First-principles data

Compound & Space group & System & Functional & Remark & Highest phonon wavenumber at q = 0 (without LO–TO splitting) [cm-1] & experiment \\
\hline
TiRhCoZn & F-43m & - & HSE06 & without LO-TO splitting & 258 & - \\
CaGeTe$_{2}$ & #123 & - & PET-MAD-S 1.6 (machine-learned potential) & without LO-TO splitting & 197 & - \\
KNp$_{2}$S$_{6}$ & #71 & - & SevenNet-l3i5 (machine-learned potential) & without LO-TO splitting & 377 & - \\
CoPtPd2 & Pmm2 & - & MACE-MPA-0 (machine-learned potential) & without LO-TO splitting & 198 & - \\
C$_{10}$H$_{8}$Br$_{2}$Fe & #4 & under 2 GPa & rVV10 & without LO-TO splitting & 3185 & C10H8Br2Fe (P21) at ambient pressure: highest zone-centre phonon 3110 cm⁻¹ (powder, 295 K, FTIR in KBr pellet) \\
MoAg & #51 & - & EAM (force field) & without LO-TO splitting & 187 & - \\
PtAg$_{6}$ & #139 & - & PET-OMat-S (machine-learned potential) & without LO-TO splitting & 168 & - \\
ordered CuIn$_{0.5}$Al$_{0.5}$SSe & #1 & - & PET-OMAD-S+D3(BJ) (machine-learned potential) & without LO-TO splitting & 432 & - \\